Calculated properties

| Formula | Symmetry | System | experiment | Functional | Remark | Result |
|---|---|---|---|---|---|---|
| tetragonal BaIrPb | No. 129 | under an applied pressure of 6 GPa | - | DFT (r2SCAN) | - | unit cell dimension a 4.546 angstrom; c-axis lattice parameter 7.662 angstrom; density 11.26 g cm⁻³; mean nearest-neighbour distance 2.939 angstrom; d_min(Pb–first shell) 2.735 angstrom; longest Pb bond length in the first coordination shell 2.735 angstrom |
| tetragonal LaCoSiP | No. 129 | same cell size and shape as LaIrSiP | - | hybrid DFT (HSE06) | - | shear sound speed (polycrystalline) 2.581 km/s; θD^el 312.7 K |
| tetragonal Pb2AgCuS2F2 | No. 115 | - | - | DFT (PBEsol) | without LO-TO splitting | highest Γ-point phonon frequency 276 1/cm |
| rutile WO2 | No. 136 | - | WO2 (P21/c): volume 11.09 Å³/atom (diffraction) | PET-MAD-S 1.6 (machine-learned potential) | - | V/N 11.0 A^3/atom |
| tetragonal MnCo2Ni | No. 123 | - | - | PBEsol+SOC | - | magnetic moment 0.90 Bohr magnetons per atom |
| B19 VPt | No. 51 | - | - | RPA@r2SCAN | - | E_f -0.64 eV per atom |
| OsGaO4 | P21/c | +1% biaxial strain in the (100) plane | - | LAK | - | average DOS within approximately ±0.4 eV of the Fermi level 0.501 states/eV per atom |
| MgNb2B6 | P6/mmm | - | - | TPSS | - | V/N 9.2 A^3/atom |
| Cr3C2 | P4/mbm | - | Cr3C2 (Pnma): band gap 0 eV (metallic, no gap) | TM | - | computed band gap 0.00 eV |
| tetragonal ordered AlAs0.25Sb0.75 | No. 121 | - | - | DFT (PBEsol) | without LO-TO splitting | highest Γ-point phonon frequency 348 1/cm |
| WS2 | - | two-dimensional (2D) nanosheet, +1% in-plane biaxial strain | - | DFT (PBEsol) | - | electron affinity 3.99 eV |
| orthorhombic Ca2FeCuO4 | No. 65 | - | - | TPSS | - | magnetic moment 0.41 Bohr magnetons per atom |
| CO2-III | - | under an applied pressure of 0.5 GPa | - | HISS | - | computed band gap 9.38 eV |
| monoclinic PbAs | No. 12 | -3% uniaxial deformation along [001] | - | r2SCAN-L | - | computed band gap 0.00 eV |
| hexagonal Hf2OsAl3 | No. 194 | - | - | hybrid DFT (HSE06) | - | bulk modulus 166 GPa |
| FeCoPt4 | P21/m | - | - | EAM (force field) | without LO-TO splitting | highest Γ-point phonon frequency 233 1/cm |
| tetragonal Ni5GaP | No. 123 | +1% (100) biaxial strain | - | HSE03 | - | average DOS within approximately ±0.2 eV of the Fermi level 0.110 states/eV per atom; strain energy Es 2.046 meV atom⁻¹; avg. in-plane stress (+ = tension) 2.836 GPa |
| VRh3 | Pm-3m | +2.4% biaxial strain in the (111) plane, other dimensions held | - | hybrid DFT (HSE06) | - | computed band gap 0.00 eV |
| tetragonal Ba2CoOsO6 | No. 123 | 33% unlike-species pairs, P4/mmm ordering | - | DFT-LDA | - | magnetic moment 0.30 Bohr magnetons per atom |
| orthorhombic TaFeB2 | No. 62 | - | - | DFT (PBEsol) | - | computed band gap 0.00 eV |
| wurtzite MgTe | No. 186 | shear strain of +5.4% between the [1-100] and [11-20] directions | unstrained MgTe (β, wurtzite, P63mc): band gap 3.49 eV (direct) | HSE03 | - | computed band gap 2.99 eV |
| FeIn2S4 | I-4 | -1% biaxial strain in the (110) plane | - | vdW-DF2 | - | magnetic moment 0.57 Bohr magnetons per atom |
| monoclinic VZrS2Se2 | No. 12 | - | - | BEEF-vdW | - | V/N 23.5 A^3/atom |
| monoclinic In4N3P | No. 8 | +0.8% (001) biaxial strain | - | DFT (PBEsol) | - | strain energy Es 0.993 meV atom⁻¹; avg. in-plane stress (+ = tension) 1.317 GPa |
| trigonal Cr4ZrSe8 | No. 164 | spin-unpolarized | - | DFT (PBEsol) | - | unit cell dimension a 6.779 angstrom; c-axis lattice parameter 5.753 angstrom; density 6.752 g cm⁻³; mean nearest-neighbour distance 2.452 angstrom |
| tetragonal Hf2GeAs3 | No. 115 | - | - | DFT (r2SCAN) | - | unit cell dimension a 3.695 angstrom; c-axis lattice parameter 8.187 angstrom; density 9.724 g cm⁻³; mean nearest-neighbour distance 2.720 angstrom |
| monoclinic ordered PbCd2Se1.5Te1.5 | No. 8 | under an applied pressure of 4.5 GPa | - | DFT (r2SCAN) | - | me* 0.31 m_e |
| monoclinic Li2HgSnSSe3 | No. 8 | - | - | PET-OMAD-S (machine-learned potential) | without LO-TO splitting | highest Γ-point phonon frequency 385 1/cm |
| trigonal VTi4S6Se4 | No. 156 | - | - | hybrid DFT (HSE06) | - | computed band gap 0.00 eV |
| CsAgBr2Cl | I4/mmm | - | - | MACE-MPA-0 (machine-learned potential) | without LO-TO splitting | highest Γ-point phonon frequency 276 1/cm |
| tetragonal AlNbCN | No. 123 | - | - | PET-OMat-S (machine-learned potential) | - | c44 86.85 GPa; largest normal-mode wavenumber at the simulation cell's Brillouin-zone center 667.8 1/cm; ν (Hill average) 0.280; aggregate compressional wave velocity VP 8.409 km/s; shear sound speed (polycrystalline) 4.647 km/s; θD^el 705.7 K |
| LaMnPtGe2 | I-4m2 | -1% biaxial strain in the (001) plane | - | DFT (PBEsol) | - | unit cell dimension a 4.168 angstrom; c-axis lattice parameter 10.64 angstrom; density 9.598 g cm⁻³; mean nearest-neighbour distance 2.638 angstrom; d_min(Mn–first shell) 2.493 angstrom; longest Mn bond length in the first coordination shell 2.493 angstrom |